Ca2BiSb2 (Immm) by optB88-vdW → lowest zone-centre optic mode frequency (negative when imaginary) 47.71 cm^-1
SrZnOTe (P6_3mc), (10-10) biaxial strain, ε_∥ = +1.5%, ε_⊥ = 0 by DFT (PBEsol) → lowest zone-centre optic mode frequency (negative when imaginary) 35.35 cm^-1, orientationally averaged electronic relative permittivity ε_r,∞ 6.163, n_∞ (orientational average) 2.483
NbFe2In (Fm-3m), ε_biax = +2% in the (110) plane by r2SCAN meta-GGA → lowest zone-centre optic mode frequency (negative when imaginary) 177.1 cm^-1
CaScZnGa (F-43m) by DFT (PBEsol) → lowest zone-centre optic mode frequency (negative when imaginary) 106.5 cm^-1, EPC constant λ 0.315, electron mean free path at 300 K 7.780 nm
MgSn8 (I4/mmm), in the MgIn8 lattice by PET-OMat-S (machine-learned potential) → lowest zone-centre optic mode frequency (negative when imaginary) 12.95 cm^-1
BaPdZnIn (R3m) by DFT (PBEsol) → lowest zone-centre optic mode frequency (negative when imaginary) 60.79 cm^-1
HfSi4C5 (P3m1) by r2SCAN meta-GGA → lowest zone-centre optic mode frequency (negative when imaginary) 36.99 cm^-1, orientationally averaged electronic relative permittivity ε_r,∞ 8.610, n_∞ (orientational average) 2.934
GaAl2BN4 (P3m1) by DFT (PBEsol) → lowest zone-centre optic mode frequency (negative when imaginary) 127.5 cm^-1, orientationally averaged electronic relative permittivity ε_r,∞ 5.049, n_∞ (orientational average) 2.247, birefringence Δn (n_e − n_o) 0.012
β-Ge3N4 (P63/m), at 10 GPa by r2SCAN meta-GGA → lowest zone-centre optic mode frequency (negative when imaginary) 111.2 cm^-1, orientationally averaged electronic relative permittivity ε_r,∞ 4.624, n_∞ (orientational average) 2.150, birefringence Δn (n_e − n_o) 0.033; vs measured: Ge3N4 (Fd-3m) at ambient pressure: refractive index 2.4 (Brillouin scattering combined with laser ultrasonics)
B2AsN (P-4m2) by SG4 → lowest zone-centre optic mode frequency (negative when imaginary) 296.8 cm^-1
TaRh (Pnma) by PET-OMat-S (machine-learned potential) → lowest zone-centre optic mode frequency (negative when imaginary) 91.14 cm^-1
Pb2Fe2OS2F2 (I4/mmm), -3% biaxial strain in the (001) plane, other dimensions held by r2SCAN meta-GGA (remark: doubtful: the run may have ended in a false, metastable or unconverged electronic or spin state) → lowest zone-centre optic mode frequency (negative when imaginary) 49.53 cm^-1